DFT results

| compound | space group | method | mean atomic volume [Å^3/atom] | lab value |
|---|---|---|---|---|
| KBe2H5 | P6mm | HSE06 hybrid DFT | 10.9 | - |
| mercury telluride | P63/mmc, no. 194 | r2SCAN+D4 | 28.1 | HgTe (F-43m): volume 33.85 Å³/atom (diffraction) |
| K2PdBr3Cl | Amm2, no. 38 | r2SCAN+rVV10 | 31.3 | - |
| Li4Sr3Ge2N6 | C2/m, no. 12 | r2SCAN meta-GGA | 12.9 | volume 12.94 Å³/atom (diffraction) |